DFT results

Within MACE-MPA-0+D3(BJ) (machine-learned potential), HfSnPt2Se8 in P2/m, #10 (+1.2% uniaxial strain along [100]) (remark: without LO-TO splitting) is found to have a highest zone-center phonon frequency of 223 cm-1.

Within GGA-PBEsol, ordered In0.5Al0.5S0.5Te0.5 in Pm, #6 (+1% biaxial strain in the (001) plane, other dimensions held) is found to have a calculated smallest direct gap of 1.325 eV.

Within r²SCAN, Mg2ZnAs2 in P3m1, #156 (-0.75% biaxial strain in the (0001) plane) is found to have a strain normal to the (0001) plane of 0.433 %.

TaSe2 in P63/mmc, #194 was studied in HSE06, where its density of states within about 0.2 eV of the Fermi level equals 0.475 states/eV per atom.

Within PET-OMat-S (machine-learned potential), Nb6CN5 in P-3m1, #164 is found to have a formation energy of -0.87 eV/atom.

alpha-TiCr2 (-3% biaxial strain in the (001) plane) was studied in HSE06, where its volume equals 12.6 Å³/atom. In experiments on unstrained TiCr2 (P63/mmc), the volume is 14.05 Å³/atom (diffraction).

Within r²SCAN, ordered Cd0.75Zn0.25Se0.75Te0.25 in Pm, #6 (-0.8% biaxial strain in the (010) plane) (remark: without LO-TO splitting) is found to have a highest zone-center phonon frequency of 211 cm-1.

Within r²SCAN, ordered CsMg0.5Cd0.5Br3 in Fm-3m, #225 is found to have a volume of 32.6 Å³/atom.

K3ScNb2O8 in P-3m1, #164 was studied in GGA-PBEsol, where its mean electron effective mass equals 1.01 m_e.

ordered Mg0.5Hg0.5S in R-3m, #166 was studied in PBEsol+D3(BJ) (remark: doubtful: it includes the strain energy of another functional's geometry), where its formation energy equals -0.83 eV/atom.

Pt5GaP in P4/mmm, #123 was studied in SevenNet-l3i5 (machine-learned potential), where its lowest optical phonon at the zone centre (negative if imaginary) equals 52.87 cm⁻¹.

Within vdW-DF-C09, HfZr2Se6 in P-31m, #162 is found to have a highest zone-centre vibration of the computed cell of 241.6 cm⁻¹.

Within GGA-PBEsol, zinc blende GaP in F-43m, #216 is found to have a Poisson's ratio (Hill average) of 0.241, a Vickers hardness (empirical estimate) of 8.084 GPa, a longitudinal speed of sound in a polycrystal of 6.136 km/s, a transverse speed of sound in a polycrystal of 3.585 km/s and an elastic Debye temperature of 435.6 K. Measurements on GaP (F-43m) find a Poisson's ratio of 0.31 (single crystal), a nanoindentation hardness of 10.9 GPa (load 0.01 N), a longitudinal speed of sound of 6.33 km/s, a transverse speed of sound of 3.75 km/s and a Debye temperature of 456 K (zincblende).

Within MACE-MPA-0 (machine-learned potential), Ir2CuZn in P4mm, #99 (-1.5% uniaxial strain along [100]) is found to have an energy relative to the unstrained cell of 2.995 meV/atom and a uniaxial stress, positive in tension of -4.757 GPa.

MnPd2In in Fm-3m (-0.75% biaxial strain in the (001) plane) was studied in LDA, where its volume equals 15.1 Å³/atom.

LuHBr2 in P63/mmc, #194 was studied in vdW-DF-C09, where its calculated smallest direct gap equals 3.541 eV.